Calculations on trigonal InAlSb₂ (#156) with DFT (PBE) yield an electron effective mass of 0.13 m_e. With DFT (r2SCAN), we obtain for TiMoSi4 (P2/c) a V/N of 13.7 Å³ per atom. Calculations on ZrTiSi4 (Pmmn) (+1% biaxial strain in the (010) plane) with SevenNet-0 (machine-learned potential) yield a V/N of 15.9 Å³ per atom. Calculations on tetragonal La₅Fe₄AuAl₁₅ (#107) with DFT (PBE) yield a net spin moment of 0.00 μB per atom. Calculations on NdOCl (Cmme) (on the lattice of NdOBr) with DFT (PBEsol) yield a largest single-site spin moment (m_max) of 2.831 μ_B. With optB88-vdW, we obtain for trigonal HfTiS₄ (#164) (-2% biaxial strain parallel to (0001)) a strain-induced change in total energy of 9.370 meV/atom and a ⟨σ∥⟩ (tension positive) of -3.701 GPa. With LDA (VWN), we obtain for CoRhAl2 (P4/mmm) a net spin moment of 0.00 μB per atom. Calculations on orthorhombic BaTiO₃ (9 GPa) with DFT (PBE) yield a min. optical phonon freq. at Γ (imag. as negative) of -74.98 1/cm, an average ε∞ of 6.245 and a direction-averaged n(0) of 2.499. As measured, BaTiO3 (P4mm) at ambient pressure has an electronic permittivity of 5.4. As measured, BaTiO3 (orthorhombic, Amm2) at ambient pressure has a refractive index of 2.395 (at 589 nm, least principal value). Calculations on trigonal Cd₂HgSe₃ (#156) with PET-MAD-S 1.6 (machine-learned potential) yield a compression modulus of 48 GPa. Calculations on Y2GeSiO7 (Cm) (+3% uniaxial strain along [001]) with DFT (r2SCAN) (remark: doubtful) yield a mh* (harmonic average over directions) of 3.561 m_e. Calculations on Ag3SBr (Fmm2) with DFT (r2SCAN) yield a calculated bandgap of 0.81 eV. Experiment gives Ag3SBr (cubic anti-perovskite, Pm-3m) a band gap of 0.97 eV (film, photothermal deflection spectroscopy). Calculations on orthorhombic Ge₂ZrSiO₆ (#25) (3 GPa) with DFT (PBEsol) yield a V/N of 11.8 Å³ per atom.